Computed values

1. ScIn2AlO6 in Cm, no. 8, +0.5% uniaxial strain along [100]: PBE longest distance from In to its first shell of neighbours 2.310 Å, mean transverse strain -0.138 %
2. ScNbC2 in R-3m, -1% biaxial strain in the (11-20) plane: PBEsol density of states within about 0.2 eV of the Fermi level 0.159 states/eV per atom, mean Fermi velocity 5.285 10⁵ m/s, energy relative to the unstrained cell 3.911 meV/atom, mean in-plane stress, positive in tension -5.368 GPa
3. Pt2CuAl in P4/mmm, +2.4% uniaxial strain along [001]: PBEsol (remark: without LO-TO splitting) top optical phonon 257 cm⁻¹
4. TaSe4 in P4/mcc, no. 124: PBEsol theoretical band gap 0.00 eV
5. SnC3O8 in C2, no. 5: WC theoretical smallest direct gap 2.889 eV
6. Cd5Hg3Te8 in Pm, no. 6, Pm order with 46% unlike pairs: LDA volume 33.3 Å³ per atom
7. In2Y3Al3N8 in Pm, no. 6: HSE06@PBE theoretical band gap 2.02 eV
8. InAlSb2 in P3m1, no. 156: PBEsol volume 31.8 Å³ per atom
9. NbMoReWS8 in Pmm2, no. 25: r2SCAN+D3(BJ) lattice constant a 3.237 Å, lattice constant b 11.96 Å, lattice constant c 5.548 Å, density 6.303 g/cm³, mean distance to the nearest neighbour 2.402 Å, shortest distance from W to its first shell of neighbours 2.412 Å
10. MoO3, two-dimensional (2D) nanosheet, -1% uniaxial strain in its plane, at right angles to a shortest lattice vector: HSE03 theoretical band gap 2.65 eV
11. Sn2Ti2SSe7 in P3m1, no. 156, +1.6% uniaxial strain along [11-20]: rev-vdW-DF2 mean transverse strain -0.444 %
12. W2N in I41/amd, no. 141, on the lattice of Ti2N: LDA (VWN) density of states within about 0.2 eV of the Fermi level 0.685 states/eV per atom
13. LiSr3SbO6 in R-3c, no. 167: SevenNet-l3i5 (machine-learned potential) volume 14.6 Å³ per atom
14. NaLiI6O16 in P-4, -0.8% biaxial strain in the (100) plane: PET-OMat-S (machine-learned potential) (remark: doubtful: the cells may differ in a second way, such as a distortion that only some of them made, so their differences needn't come from the stated change) energy relative to the unstrained cell -0.991 meV/atom, mean in-plane stress, positive in tension -0.232 GPa
15. Zn2SnGeO6 in R3, no. 146: HSE06@PBE theoretical band gap 3.22 eV
16. Sc2O2Se in I4/mmm, no. 139: LDA volume 14.0 Å³ per atom
17. MnP-type NiGe, +1% biaxial strain in the (001) plane: LDA density of states within about 0.2 eV of the Fermi level 0.294 states/eV per atom
18. ScInN2 in R-3m, no. 166, at 2 GPa: r2SCAN theoretical band gap 2.27 eV
19. Na3PS4 in P-421c, no. 114, at 3 GPa: HSE06@PBE theoretical band gap 3.08 eV
20. BaTiO3 in Amm2, no. 38, at 4 GPa: PBE volume 13.0 Å³ per atom [experimental value: BaTiO3 (Amm2) at ambient pressure: volume = 12.87 Å³/atom (diffraction)]
21. Sc4GaN5 in C2/m, no. 12: PBEsol mean distance from the Ga site to its 6 nearest neighbours 2.196 Å
22. BaSnS2 in P21/c, +2% uniaxial strain along [010]: r2SCAN longest distance from Ba to its first shell of neighbours 3.245 Å, mean transverse strain -0.301 %
23. PdSb2 in C2/c, no. 15, -3.6% biaxial strain in the (001) plane, other dimensions held: PBEsol energy relative to the unstrained cell 38.26 meV/atom, mean in-plane stress, positive in tension -7.473 GPa
24. TiSiC2 in P3m1: r2SCAN (remark: doubtful) hole mass (harmonic mean over directions) 0.738 m_e
25. Pb4C3Ge in Amm2, no. 38: LDA (remark: doubtful: it includes the strain energy of another functional's geometry) energy of formation 1.35 eV per atom
26. ScGaAl2O6 in R3, no. 146, R3 order with 75% unlike pairs: SevenNet-l3i5 (machine-learned potential) energy relative to the R3 order with 100% unlike pairs 11.44 meV/atom
27. SnS in Cmcm, no. 63, on the lattice of SnSe: rev-vdW-DF2 theoretical band gap 0.82 eV [experimental value: unstrained SnS (orthorhombic, Pnma): band gap = 1.1 eV (approximate)]
28. Si7C in P-43m, no. 215: GFN1-xTB (tight binding) volume 18.9 Å³ per atom
29. SnSi3 in P3m1, no. 156: PBE volume 24.0 Å³ per atom
30. TiTaAl6 in C2/m, no. 12: optB88-vdW energy of formation -0.37 eV per atom
31. WCrN in P4/nmm, no. 129: WC density of states within about 0.2 eV of the Fermi level 0.524 states/eV per atom
32. Mg3Zn2O5 in R-3m, no. 166, at 2 GPa: LAK mean electron mass 0.36 electron masses